First-principles data

Experimentally, unstrained Sn (I41/amd) has a volume of 27.05 Å³/atom (diffraction). β-Sn [I41/amd] (-3% biaxial strain in the (001) plane) was studied in PBE, where its mean atomic volume equals 27.3 Å^3/atom.
TiSi2O6 [C222] (at 2 GPa) was studied in CHGNet 0.3.0 (machine-learned potential), where its mean atomic volume equals 15.7 Å^3/atom.
When Cu (Fm-3m) is measured, the C44 is 75.8 GPa (fcc, single crystal, listed beside 0 K calculations). fcc Cu was studied in PBEsol, where its elastic tensor component C$_{44}$ equals 104.4 GPa.
When unstrained SnO (tP4, P4/nmm) is measured, the density is 6.45 g/cm³. When unstrained SnO (tetragonal, P4/nmm) is measured, a = 3.77 Å. Within r2SCAN+D3(BJ), alpha-SnO [P4/nmm, #129] (-1% biaxial strain in the (001) plane) is found to have a lattice parameter a of 3.763 angstrom, a lattice parameter c of 4.800 angstrom, a ρ of 6.582 g/cc, an average nearest-neighbor distance of 2.212 angstrom, a min. O–1NN distance of 2.212 angstrom and a maximum first-shell bond length around oxygen of 2.212 angstrom.
TiPdSi2 [P21/m] (+2.4% biaxial strain in the (100) plane) was studied in PBEsol, where its calculated band gap equals 0.00 eV.
Within MACE-MPA-0+D3(BJ) (machine-learned potential), 2H-SnS$_{2}$ [P-3m1, #164] (-1% biaxial strain in the (0001) plane) is found to have a lowest zone-centre optic mode frequency (negative when imaginary) of 202.5 cm⁻¹.
Within PBEsol, trigonal In$_{5}$BN$_{6}$ [P3m1, #156] is found to have an E$_{form}$ of 0.08 eV atom⁻¹.
TaNbP2 [Pmm2] was studied in optB86b-vdW (remark: doubtful: it includes the strain energy of another functional's geometry), where its E$_{form}$ equals -1.00 eV atom⁻¹.
orthorhombic CaCuOS [Cmcm, #63] was studied in MACE-MPA-0 (machine-learned potential) (remark: doubtful: it relaxed to a cell whose proportions differ from the given one's by over 8%), where its isotropic shear modulus μ (Hill approximation) equals 26.33 GPa, its polycrystalline Young's modulus (Hill) equals 71.36 GPa, its ν$_{VRH}$ equals 0.355, its speed of sound (longitudinal, polycrystalline) equals 5.402 km s⁻¹, its polycrystalline transverse sound velocity equals 2.560 km s⁻¹ and its Debye temperature from elastic wave velocities equals 342.6 K.
Within PBE, PtNiGeSi [Pm] (at 15 GPa) is found to have a mean atomic volume of 13.4 Å^3/atom.
YScN2 [C2/m] was studied in PBEsol (remark: without LO-TO splitting), where its highest Γ-point phonon frequency equals 608 cm⁻¹.
Within PBE, HfZr3O8 [Immm] is found to have a reciprocal of the direction-averaged inverse hole effective mass of 2.036 m₀.
Within PET-MAD-S 1.6 (machine-learned potential), zincblende ZnSe (+2.4% biaxial strain in the (001) plane) is found to have a strain energy of 6.506 meV per atom and a mean in-plane normal stress in the tension-positive convention of 1.838 GPa.
Within LDA, ordered Ba0.5Sr0.5HfO3 [Amm2] (+1% isotropic strain within the (001) plane) is found to have a mean atomic volume of 13.9 Å^3/atom.
SnPtS4 [C2/m] (+3% uniaxial strain along [001], other dimensions held) was studied in PBE+D3(BJ), where its average nearest-neighbor distance equals 2.462 angstrom, its min. Sn–1NN distance equals 2.576 angstrom and its maximum first-shell bond length around tin equals 2.613 angstrom.
tetragonal ordered Si$_{0.5}$Ge$_{0.5}$O$_{2}$ [I4$_{1}$md, #109] (-1% uniaxial strain along [001]) was studied in PBEsol+D3(BJ), where its strain energy equals 1.501 meV per atom and its tension-positive uniaxial stress equals -5.473 GPa.